First-principles data

| compound | space group | system | method | remark | highest zone-center phonon frequency [cm⁻¹] | experiment |
|---|---|---|---|---|---|---|
| hexagonal tungsten disulfide | P6₃/mmc | (0001) in-plane biaxial strain of +1% | GFN1-xTB (tight binding) | without LO-TO splitting | 444 | WS2 (P63/mmc): highest zone-centre phonon 438 cm⁻¹ (at 300 K, by infrared reflectance, on a pressed pellet) |
| MnP-type NiSi | Pnma | - | CHGNet 0.3.0 (machine-learned potential) | doubtful: it relaxed to a cell whose proportions differ from the given one's by over 8%; without LO-TO splitting | 299 | NiSi (Pnma): highest zone-centre phonon 398 cm⁻¹ (film, Raman scattering at room temperature) |
| orthorhombic GeSiO₄ | C222₁ | +1% biaxial strain in (010), no Poisson relaxation | GGA-PBEsol | without LO-TO splitting | 1093 | - |
| rock-salt NaBr | Fm-3m | +4.5% biaxial strain in the (001) plane | PET-OMat-S (machine-learned potential) | without LO-TO splitting | 148 | NaBr (Fm-3m): highest zone-centre phonon 135 cm⁻¹ (film, far-infrared transmission) |
| Na4AsBr | I4/mmm | - | SCAN | without LO-TO splitting | 212 | - |
| tetragonal SiMoN₂ | P4/mmm | - | GGA-PBEsol | without LO-TO splitting | 474 | - |
| SnSi5 | P3m1 | +3.6% shear strain between [0001] and [11-20] | DFT-LDA | without LO-TO splitting | 491 | - |
| WC-type niobium nitride | - | - | GGA-PBE | without LO-TO splitting | 521 | - |